alpha-TiO (C2/m) | PBEsol | volume 10.5 Å³ per atom [experimental value: volume = 10.80 Å³/atom (diffraction)]
Co2HfSi2 (I4/mmm), (100) surface, 3.7 Å film | PBE (remark: doubtful: it includes the strain energy of another functional's geometry) | surface energy 2.35 J/m²
TiO2 (Pnma), (001) surface, 18.0 Å film | TPSS | calculated band gap 2.80 eV [experimental value: bulk TiO2 (phase not stated): band gap = 3.12 eV (300 K)]
WSSe (P-3m1, #164), nanosheet, 2-layer stack | HSE06@PBE | calculated band gap 1.57 eV [experimental value: WSSe (P3m1): optical gap = 1.9 eV (film, 1 layer, 0 K, photoluminescence)]